- CaTiIr (P4/nmm): GGA-PBEsol bulk modulus 73 GPa
- InAl$_{2}$P$_{2}$Bi (I-4m2): PET-OMat-S (machine-learned potential) lowest optical phonon at the zone centre (negative if imaginary) 57.62 cm⁻¹
- Ba$_{2}$MgInAl$_{6}$ (C222): GGA-PBEsol density of states within about 0.4 eV of the Fermi level 0.289 states/eV per atom, shear modulus (Hill average) 34.93 GPa, Young's modulus (Hill average) 85.06 GPa, highest zone-centre vibration of the computed cell 338.8 cm⁻¹, energy of mixing from BaMgAl3 and BaInAl3 in the I-4m2 structure -9.934 meV/atom, Poisson's ratio (Hill average) 0.217
- B$_{2}$SbAs (P-4m2): r²SCAN density 5.706 g/cm³, mean distance to the nearest neighbour 2.149 Å, mean distance from As to its 4 nearest neighbours 2.119 Å, mean distance from Sb to its 4 nearest neighbours 2.238 Å
- Tl$_{2}$Au$_{2}$Se$_{3}$S (Amm2), +1.2% uniaxial strain along [010]: HISS (remark: doubtful) calculated smallest direct gap 1.481 eV
- LaSe$_{2}$ (Immm), +1.5% biaxial strain in the (010) plane: MACE-MPA-0 (machine-learned potential) energy relative to the unstrained cell 2.716 meV/atom, mean in-plane stress, positive in tension 0.973 GPa
- K3NbSe4 (I-43m): LDA mean electron mass 0.85 m_e
- ZnGaNO (Pmc2$_{1}$): rVV10 calculated smallest direct gap 1.144 eV
- HgBeZnTe3 (P3m1): GGA-PBEsol mean electron mass 0.07 m_e
- SrZrPbO$_{5}$ (P-1), on the lattice of CaZrPbO5: HISS+SOC calculated band gap 3.74 eV
- MgZn$_{2}$S$_{2}$Se (P3m1), -0.5% biaxial strain in the (0001) plane: GGA-PBEsol (remark: without LO-TO splitting) top optical phonon 359 cm-1
- KPd$_{2}$P$_{2}$ (I4/mmm): PBEsol+DMFT largest lasting moment of a d shell in the paramagnet 0.031 μB, largest instantaneous moment of a d shell 0.828 μB, mass enhancement of the quasiparticles 1.022
- LiAl$_{3}$As$_{2}$Se$_{2}$ (P-4m2): r²SCAN energy of formation -0.94 eV/atom
- VCrNi$_{8}$ (P4/m), -1.2% biaxial strain in the (001) plane: HSE density of states within about 0.2 eV of the Fermi level 0.599 states/eV per atom, energy relative to the unstrained cell 2.164 meV/atom, mean in-plane stress, positive in tension -2.634 GPa
- TlAlPAs (P-4m2): HSE volume 24.9 Å³/atom
- KAsO$_{3}$ (R-3): TM mean electron mass 0.46 m_e
- Rb4HI2Cl (Cmmm): r²SCAN mean distance from I to its 6 nearest neighbours 3.581 Å
- B$_{7}$N$_{5}$Sb$_{2}$ (I-4m2): GFN1-xTB (tight binding) density of states within about 0.4 eV of the Fermi level 0.178 states/eV per atom
- AlB$_{2}$N$_{3}$ (Imm2): PET-MAD-S 1.6+D3(BJ) (machine-learned potential) volume 7.2 Å³/atom
- VSiC2 (Pmn21): LAK (remark: doubtful: a missing or small moment may come from starting with too little spin, or none) density of states within about 0.2 eV of the Fermi level 0.569 states/eV per atom
- HfAgGa (P-6m2): r2SCAN+SOC volume 17.8 Å³/atom
- MnPd$_{2}$PtO$_{6}$ (Cmmm), +1.5% biaxial strain in the (001) plane: WC density of states within about 0.2 eV of the Fermi level 0.392 states/eV per atom, spin polarisation near the Fermi level -32.87 %, largest spin moment on one atom 3.993 μB
- SrTeO$_{4}$ (R-3m): r²SCAN volume 12.7 Å³/atom; vs expt.: SrTeO4 (Pbcn): volume 15.40 Å³/atom (295 K, diffraction)
- SiGe$_{4}$C (P3m1): HISS calculated band gap 0.00 eV